Simulation summary

compound & space group & system & expt. & functional & result \\
\hline
intermetallic FeCo2Pt & C2/m, No. 12 & - & - & EAM (force field) & bulk modulus B 245 GPa \\
chalcopyrite copper indium diselenide & I-42d, No. 122 & +0.75% strain applied along the [110] axis & unstrained CuInSe2 (I-42d): volume 24.24 Å³/atom (diffraction) & MACE-MPA-0 (machine-learned potential) & volume per atom 25.5 Å³ per atom \\